Simulation summary

Fe3LiNa2O6 (C2/m, No. 12) | optPBE-vdW | net magnetization 1.2 μ_B/atom
Fe2YGeSi (I4mm, No. 107), +1.5% biaxial strain in the (001) plane, other dimensions held | DFT (r2SCAN) (remark: doubtful: it relaxed to a cell whose proportions differ from the given one's by over 8%) | net magnetization 1.0 μ_B/atom
CrPb2 (I4/mmm) | hybrid DFT (HSE06) (remark: not the ground state; doubtful: it relaxed to a cell whose proportions differ from the given one's by over 8%) | net magnetization 1.5 μ_B/atom
Ga2FeTe4 (P-42m, No. 111) | LAK (remark: not the ground state) | net magnetization 0.6 μ_B/atom
SnNiCuSc (F-43m, No. 216), on the lattice of ScPtNiSn | DFT (r2SCAN) | net magnetization 0.0 μ_B/atom
NiCr4AgS8 (F-43m, No. 216) | DFT (r2SCAN) (remark: doubtful) | net magnetization 0.6 μ_B/atom
FeMnB2 (Amm2, No. 38) | SCAN | net magnetization 1.1 μ_B/atom [lab value: FeMnB2 (alloy, Pnma): saturation moment per atom = 0.6816 μB (magnetometry)]
IrBaSiO6 (P312, No. 149), -1% uniaxial strain along [11-20] | hybrid DFT (HSE06) | net magnetization 0.3 μ_B/atom